Calculated properties

According to PET-OMat-S (machine-learned potential), NiTi in P31m (+1% uniaxial strain parallel to [0001]) has a volume of 13.6 Å^3/atom. In the lab, unstrained NiTi (P21/m) shows a volume of 13.69 Å³/atom (diffraction). At the PET-MAD-S 1.6 (machine-learned potential) level, HfTa2W8 in C2/m (remark: without LO-TO splitting) shows a highest optical phonon frequency at Γ of 188 1/cm. According to DFT (LDA), Li2CN2 in I4/mmm (+0.5% biaxial strain in the (001) plane) has an average electron effective mass of 0.70 m_0. According to PBEsol+DMFT, Zr3NbIn2C2 in P3m1 has a computed Eg of 0.00 eV.